[vdW-DF2] galena (PbS): B0 = 47 GPa [measured: bulk modulus 62 GPa (298 K, adiabatic)]
[r2SCAN+D3, under hydrostatic pressure] FeOCl [Pmmn]: B0 = 28 GPa [measured: bulk modulus 45 GPa (FeOCl type, 6 K, XRD equation of state)]
[PBE+D3] tetragonal Si₂W [I4/mmm, #139]: B0 = 236 GPa [measured: bulk modulus 222 GPa]
[r2SCAN+D3] B1 CaTe: B0 = 42 GPa [measured: bulk modulus 41.8 GPa (high-pressure X-ray diffraction)]
[r2SCAN+rVV10] cubic CaF₃Rb: B0 = 58 GPa [measured: bulk modulus 50.33 GPa (perovskite, 298 K, adiabatic, ultrasonic pulse)]
[DFT-r2SCAN] rocksalt ClRb [Fm3̄m, #225]: B0 = 17 GPa [measured: bulk modulus 16.22 GPa (rock salt, single crystal, from stiffness constants)]
[optB86b-vdW] cyanospinel C₄K₂N₄Zn: B0 = 19 GPa
[vdW-DF3-opt2] gadolinium orthoferrite (FeGdO₃): B0 = 175 GPa [measured: bulk modulus 182 GPa (FeGdO3-type perovskite, isothermal, from high-pressure compression)]
[DFT-r2SCAN] hcp Cd: B0 = 50 GPa [measured: bulk modulus 44.8 GPa (isothermal, piston-cylinder compression)]
[DFT (LDA)] fluorite CaF₂: B0 = 102 GPa [measured: bulk modulus 82.7 GPa (cubic, single crystal)]
[DFT-HSE06] marcasite-type FeSe₂ [Pnnm, #58]: B0 = 108 GPa [measured: bulk modulus 114.1 GPa (marcasite, single crystal, 298 K, third-order Birch-Murnaghan fit, K0' fixed at 4.6, single-crystal X-ray diffraction)]
[r2SCANh] cubic O₂U [Fm3̄m, #225]: B0 = 210 GPa [measured: bulk modulus 212.7 GPa (fluorite, single crystal, from stiffness constants)]